Calculated properties

VNbSe4 [#51]
functional: BLYP
remark: doubtful: it includes the strain energy of another functional's geometry
E_f: -0.54 eV atom⁻¹

Ga4Al2P3Sb3 [#115], P-4m2 order with 44% unlike pairs
functional: LDA
calculated band gap: 0.27 eV

CaPd2Ge2 [#139], at 8 GPa
functional: r2SCAN
lattice parameter a: 4.162 Å
lattice parameter c: 10.09 Å
calculated density: 7.563 g/cc
average nearest-neighbor distance: 2.585 Å
⟨dNN⟩ (Ca site, 16-fold coordination): 3.225 Å
observed: CaPd2Ge2 (ThCr2Si2-type tetragonal, I4/mmm) at ambient pressure: a = 4.322, c = 9.967 Å (300 K, powder XRD)

CrWVO6 [#113]
functional: PBEsol
E_f: -2.22 eV atom⁻¹

BiIn2SbTe6, two-dimensional (2D) nanosheet, -1% uniaxial strain along a shortest lattice vector
functional: PBE
lattice parameter a: 4.293 Å
cell length b: 7.500 Å
average nearest-neighbor distance: 2.991 Å
z_max − z_min of the atomic positions: 7.354 Å
min. Sb–1NN distance: 2.969 Å
d_max from Sb to its first coordination shell: 3.258 Å

Ga2SeS [P-6m2], P-6m2 order with 0% unlike pairs
functional: r2SCAN
remark: doubtful: it includes the strain energy of another functional's geometry
E_f: -0.73 eV atom⁻¹

TiTaC2 [#166]
functional: SevenNet-0 (machine-learned potential)
cell volume per atom: 10.7 Å3/atom

Bi2FeAlO6 [#146]
functional: PBEsol
lattice parameter a: 5.474 Å
lattice parameter c: 13.56 Å
calculated density: 8.451 g/cc
average nearest-neighbor distance: 1.996 Å
min. Bi–1NN distance: 2.307 Å
d_max from Bi to its first coordination shell: 2.458 Å